Simulation summary

At the r2SCAN level, wadsleyite (Mg₂SiO₄) [No. 74] shows a calculated smallest direct gap of 5.59 eV. In the lab, Mg2SiO4 (forsterite, Pnma) shows a band gap of 8.7 eV (300 K, normal-incidence specular reflectance).

At the PBEsol level, PrGaO3 [R-3c] (remark: 4f levels left out) shows a calculated smallest direct gap of 3.89 eV.

At the r2SCAN level, ScSrB₃O₇ [No. 67] shows a calculated smallest direct gap of 4.75 eV.

According to HSE06+D3, CdGa2Se2S2 [C2] has a calculated smallest direct gap of 2.85 eV, a calculated density of 4.83 g cm⁻³ and an E_compound − E_competing phases of 3 meV per atom.

According to HSE06, CsCl-type TlI [No. 221] has a calculated smallest direct gap of 2.57 eV. As measured, TlI (Cmcm) has a band gap of 2.8 eV.

According to HSE06, SrBiSbO6 [P312] has a calculated smallest direct gap of 3.49 eV.

At the HSE06 level, PbP₂O₇ [No. 4] shows a calculated smallest direct gap of 3.79 eV.

According to HSE06, Ba₂SeS [No. 166] has a calculated smallest direct gap of 3.14 eV.

At the HSE06 level, ZrOSe [No. 198] shows a calculated smallest direct gap of 3.62 eV.

At the HSE06 level, BiI₂O₆Br [No. 5] shows a calculated smallest direct gap of 3.80 eV.

At the HSE06 level, Al₅As₄P [No. 36] shows a calculated smallest direct gap of 2.65 eV.

According to HSE06, thulium silver selenide (TmAgSe₂) [No. 19] (remark: 4f levels left out) has a calculated smallest direct gap of 2.02 eV.

At the HSE06 level, Ba₂OTe [No. 166] shows a calculated smallest direct gap of 2.31 eV. In experiments on Ba2OTe (P4/nmm), the band gap is 2.93 eV (single crystal, optical absorption edge).

According to HSE06, La₂O₂Se [No. 164] has a calculated smallest direct gap of 3.65 eV.

At the r2SCAN level, ThGeP₂O₈ [No. 2] (spin-restricted) shows a calculated smallest direct gap of 4.77 eV.

At the HSE06 level, Bi₂YO₄I [No. 123] shows a calculated smallest direct gap of 2.68 eV.

At the HSE06 level, Li₄NCl [No. 166] shows a calculated smallest direct gap of 3.04 eV.

According to HSE06, CdRb₂SiO₄ [No. 82] has a calculated smallest direct gap of 4.63 eV.

At the HSE06 level, Ba₄GeAs₄ [No. 218] shows a calculated smallest direct gap of 1.47 eV.

At the HSE06+D3 level, potassium lithium niobium oxide (KLiNb₂O₆) [No. 99] shows a calculated smallest direct gap of 3.16 eV, a calculated density of 4.37 g cm⁻³ and an E_compound − E_competing phases of 83 meV per atom.

At the HSE06 level, cesium platinum fluoride (Cs₂PtF₄) [No. 123] shows a calculated smallest direct gap of 4.43 eV.

According to HSE06, CrUO5(SeO4) [P-1] has a calculated smallest direct gap of 3.61 eV.

According to r2SCAN+U, CsAgCrO5 [P21/m] has a calculated smallest direct gap of 0.82 eV.

According to HSE06, beta-Zn₂P₂O₇ has a calculated smallest direct gap of 6.53 eV.